DFT results

Crystal  Symmetry  experimental value  Functional  Result
rhombohedral Sb2Se3  -  Sb2Se3 (orthorhombic, Pnma): smallest direct gap = 1.17 eV (298 K)  r2SCAN+rVV10  calculated direct gap E_g^dir 0.15 eV
LiGeSe2  P-1, triclinic  band gap = 2.08 eV (UV-visible-NIR diffuse reflectance)  HSE06  calculated direct gap E_g^dir 2.12 eV; calculated electronic band gap E_g with SOC included 2.05 eV
zinc-blende GaN  F-43m  band gap = 3.3 eV (zincblende, direct), band gap = 3.3 eV (cubic)  HSE06  calculated direct gap E_g^dir 3.05 eV; calculated electronic band gap E_g with SOC included 3.04 eV
La2ZrO5  Pnma, orthorhombic  -  HSE06  calculated direct gap E_g^dir 5.61 eV